First-principles data

| Compound | Symmetry | Case | Theory | Remark | Result | expt. |
|---|---|---|---|---|---|---|
| Cu2CdSnSeTe3 | Cm, monoclinic | +3% axial strain in the [010] direction | r2SCAN | - | longest distance from Se to its first shell of neighbours 2.693 Å; mean transverse strain -0.914 % | - |
| CuSeO3 | P-1, triclinic | 4 GPa | rVV10 | not the ground state | lowest optical phonon at the zone centre (negative if imaginary) 95.11 cm⁻¹ | - |
| CaRh2 | Fd-3m, cubic | - | HSE06 | - | calculated band gap 0.0 eV | band gap 0 eV (a metal, no gap) |
| RuCoNiAl3 | P4mm, tetragonal | under biaxial strain of -1% in the (110) plane | HSE06 | - | volume 12 Å³/atom | - |
| AgCu5 | P-62m, hexagonal | - | HSE06 | - | formation energy 0.1 eV/atom | - |
| MgHgZn2S4 | P-4m2, tetragonal | - | GLLB-SC | - | hole mass (harmonic mean over directions) 0.523 m_e | - |
| L12 Pt3Ag | Pm-3m, cubic | - | LDA | - | volume 15 Å³/atom | volume 14.83 Å³/atom (diffraction) |
| AcCuTeO6 | P312, trigonal | - | PBEsol | doubtful | hole mass (harmonic mean over directions) 4.415 m_e | - |
| LaMgPd2Zn | I-4m2, tetragonal | - | r2SCAN | - | density 7.239 g/cm³; mean distance to the nearest neighbour 2.753 Å; lattice constant a 4.073 Å; lattice constant c 12.21 Å; mean distance from the La site to its 16 nearest neighbours 3.428 Å | - |
| NaLi2ScP2 | P-3m1, trigonal | - | PET-OMat-S (machine-learned potential) | - | highest zone-centre vibration of the computed cell 485.4 cm⁻¹ | - |
| HgZn4SSe4 | R3m, rhombohedral | under biaxial strain of -1% in the (10-10) plane | Stillinger-Weber (force field) | - | lowest optical phonon at the zone centre (negative if imaginary) 35.38 cm⁻¹ | - |
| BaLaCu2Zn2 | P-3m1, trigonal | - | PBEsol | - | resistivity times mean free path, ρλ (in the basal plane) 11.97 10⁻¹⁶ Ω m²; resistivity times mean free path, ρλ (along c) 24.53 10⁻¹⁶ Ω m²; Poisson's ratio (Hill average) 0.380; longitudinal speed of sound in a polycrystal 3.204 km/s; transverse speed of sound in a polycrystal 1.410 km/s; elastic Debye temperature 166.9 K | - |